Computed values

[r2SCAN] (111) α-Sn surface in Fd-3m, slab thickness 3.8 Å, H-passivated: IP = 5.07 eV
[optB88-vdW] STeW in P63mc, 2D slab, 5-layer slab (remark: doubtful): vacuum work function = 3.22 eV
[LDA] (100) GeSbTi surface in P4/nmm, 7.4 Å slab: vacuum work function = 4.28 eV
[PBEsol] BrPZn2 in P3m1: volume per atom = 23.3 Å^3/atom
[PET-OMat-S (machine-learned potential)] (100) ordered MoSi0.5Ge0.5 surface in P21, 14.8 Å slab: E_surf = 1.75 J m⁻²
[r2SCAN] open-framework Si (Si24), point defect V_Si^{0} (site 2 of 3), supercell size: 36 atoms (remark: doubtful): total spin magnetic moment of the cell = 1.998 Bohr magnetons
[PBE] GaAlNAs in R3m, (11-20) surface, 7.1 Å film: EA = 4.09 eV
[LDA] C2CoN2S2 in C2/m: E_form = 0.06 eV per atom [expt.: formation enthalpy 24.2 kcal/mol (298 K, thiocyanate)]
[HSE06+D3(BJ)-ATM] CdHgSTe in R3m, (11-20) surface, 8.9 Å film: IP = 5.92 eV
[PBE] NiPd, (110) surface slab, ~8 Å thick ({100} of the parent cubic lattice), outermost Ni replaced by Cu: DOS within ~0.2 eV of EF = 1.383 states/eV per atom, spin polarization P close to the Fermi level = -69.77 %, maximum local spin moment = 0.799 Bohr magnetons
[HSE06] InPS4 in I-4, neutral In-on-P antisite, 30-atom cell: theoretical width of the largest electronic gap close to EF = 2.635 eV, theoretical ε(lowest unoccupied) − ε(highest occupied) = 0.169 eV [expt.: undoped InPS4 (I-4): band gap 3.44 eV]
[LDA] ordered Al0.5Ga0.5P0.5As0.5 in Fmm2: theoretical width of the largest electronic gap close to EF = 1.125 eV, theoretical ε(lowest unoccupied) − ε(highest occupied) = 1.125 eV
[PBE] NSc, (001) surface slab, approximately 9 Å thick, with In on the outermost Sc sites: EA = 3.58 eV
[B3LYP] 2H-S2Sn in P-3m1, 2D slab, 2-layer slab: EA = 4.77 eV [expt.: S2Sn (P-3m1): electron affinity 4.16 eV (single crystal, 300 K, slight surface contamination, possible band bending, XPS and IPES)]
[PBE] ordered Al0.5Ga0.5N in R-3m, point defect Al_Ga^{0}, supercell size: 28 atoms: theoretical width of the largest electronic gap close to EF = 2.344 eV, theoretical ε(lowest unoccupied) − ε(highest occupied) = 2.344 eV
[PBE] Hf4CN in Cmmm, (100) surface, 15.2 Å film: vacuum work function = 3.58 eV
[PBEsol] ordered Ba0.75Sr0.25 in P63/mmc, point defect H_i^{0}, 24-atom simulation cell, Sr-rich chemical potentials: E_form = -0.66 eV
[LDA] HfO2 in P21212, (010) surface, 5.1 Å film (remark: doubtful: it includes the strain energy of another functional's geometry): E_surf = 2.74 J m⁻²
[r2SCAN] CoFeScTa in P4mm (remark: doubtful: it includes the strain energy of another functional's geometry): E_form = -0.17 eV per atom
[PBEsol] MgAgAs-type AuScSn, point defect Sn_Au^{0}, supercell size: 24 atoms (remark: doubtful: the moment doesn't fit the electron count, so bands are partly filled on this k-mesh): total spin magnetic moment of the cell = 0.750 Bohr magnetons, maximum local spin moment = 0.057 Bohr magnetons
[GFN1-xTB (tight binding)] ordered Al0.25Ga0.75N in P-43m: modulus of rigidity (Hill average) = 53.17 GPa, E_VRH = 135.0 GPa, C11 = 146.6 GPa, C12 = 73.29 GPa, C44 = 68.23 GPa, Poisson's ratio from the Hill-averaged bulk and shear moduli = 0.270
[r2SCAN] LiSiNO in Pca21, (100) surface, 10.5 Å film: EA = 2.03 eV
[PBE] (110) SZr surface in P4/nmm, 10.2 Å slab: average nearest-neighbor distance ⟨dNN⟩ = 2.566 Å, z_max − z_min of the slab's atomic positions = 8.320 Å, shortest interatomic distance = 2.513 Å
[PBE] Pt3TeSe5 in P31m, Ga substituting for Pt, 1 in 9: DOS within ~0.4 eV of EF = 0.306 states/eV per atom